DFT results

formula  space group  case  experimental value  functional  result
NiLaO₃  R3̄c  u: 8.9, double counting: following, kelvin: 600  NiLaO3 (R-3c): band gap = 0 eV (a metal, no gap)  PBEsol+DMFT at 600 K with U = 8.9 eV and no U on the anions, paramagnetic  band gap of the paramagnetic state from DMFT 0.0 eV; maximum persistent local moment μ_loc (one Cartesian component, paramagnetic DMFT) 1.2 μB; max. local √⟨m_z²⟩ (DMFT) 1.55 μB
4H-RhBaO₃  -  double counting: following, kelvin: 600  -  PBEsol+DMFT at 600 K, paramagnetic  band gap of the paramagnetic state from DMFT 0.0 eV; DFT+DMFT mass enhancement factor 1.5; DMFT Sommerfeld coefficient C_el/T per formula unit 22.1 mJ/(mol K²); maximum persistent local moment μ_loc (one Cartesian component, paramagnetic DMFT) 0.4 μB; max. local √⟨m_z²⟩ (DMFT) 1.38 μB